DFT results

Crystal  Symmetry  Case  Functional  Remark  ω_max(Γ) [1/cm]  lab value
AgRuW2  Cmmm  -  PBEsol  without LO-TO splitting  242  -
VSrAsO6  P312  -  HSE06  without LO-TO splitting  760  -
Sr2CdH6  Fm-3m  on the lattice of Ba2CdH6  r2SCAN  without LO-TO splitting  1238  -
In3Au2Sb  P-4m2  -  PET-OMat-S (machine-learned potential)  without LO-TO splitting  131  -
Ga4MgSr  P-6m2  -  HSE06  without LO-TO splitting  210  -
Ag3UO4  I4/mmm  -  MACE-MPA-0 (machine-learned potential)  without LO-TO splitting  489  -
Al2RhNi  R3m  lattice fixed to that of NiAgAl2  HSE06  without LO-TO splitting  331  -
AlCdIr2  P4/mmm  lattice fixed to that of Ir2ZnAl  PET-OMat-S (machine-learned potential)  without LO-TO splitting  397  -
AlP  P42/mnm  -  PBEsol  without LO-TO splitting  460  -
PtTe  R-3m  uniaxial strain ε = -2.4% along [1-100]  rev-vdW-DF2  without LO-TO splitting  173  PtTe (R-3m): highest zone-centre phonon = 185.1 cm⁻¹ (film, Raman)
Sn2GeSSe5  P3m1  -  rVV10  without LO-TO splitting  279  -
VLaNaO4  P4/nmm  uniaxial strain ε = -0.75% along [001]  r2SCAN  not the ground state; without LO-TO splitting  963  -
Zn3Hg2SSe4  R3m  (11-20) biaxial strain, ε = +3.6%  Stillinger-Weber (force field)  without LO-TO splitting  394  -
InPtMg2Sr  I4mm  -  PBEsol  without LO-TO splitting  270  -
TiCu2F6  P-31m  -  PBEsol  without LO-TO splitting  500  -
AlCu2Pt2  I4/mmm  lattice fixed to that of Co2Cu2Al  r2SCAN  doubtful: it relaxed to a cell whose proportions differ from the given one's by over 8%; without LO-TO splitting  433  -
Sr2OS  R-3m  lattice fixed to that of Ba2OS  r2SCAN  without LO-TO splitting  267  -
Cu2ZnSnS2Te2  Fmm2  -  PET-OMat-S (machine-learned potential)  without LO-TO splitting  268  -
Ag4Au3  Immm  uniaxial strain ε = +2.4% along [010]  r2SCAN  without LO-TO splitting  146  -
CdCN2  I-42d  -  PBEsol  without LO-TO splitting  2061  -
Zn2CdO3  P63mc  -  PBEsol  without LO-TO splitting  559  -
NiV3Hf2  R-3m  lattice fixed to that of Ta2V3Ni  r2SCAN  without LO-TO splitting  364  -
FeW3  Fm-3m  -  r2SCAN  not the ground state; without LO-TO splitting  214  -
anatase TiO2  -  uniaxial strain ∥ [100]: +1.5%, transverse dimensions constant  PBEsol  without LO-TO splitting  606  unstrained TiO2 (anatase, I41/amd): highest zone-centre phonon = 639 cm⁻¹ (powder, Raman)